Calculated properties

Calculations on trigonal ordered PtS0.5SeTe0.5 [P3m1] with HSE06 yield a calculated electronic band gap of 0.4 eV.
With BEEF-vdW, we obtain for monoclinic ordered GeS1.5Te0.5 [Pm] (with the lattice vectors of Hf2S3Te) a calculated electronic band gap of 0.0 eV.
With HISS, we obtain for orthorhombic HfTaPdSb3 [I2_12_12_1] a calculated electronic band gap of 0.0 eV.
With HSEsol, we obtain for tetragonal LaFe2Ge2 [I4/mmm] (under uniaxial strain of +1.6% in the [100] direction) a calculated electronic band gap of 0.0 eV. Experimentally, unstrained LaFe2Ge2 (I4/mmm) has a band gap of 0 eV (a metal, no gap).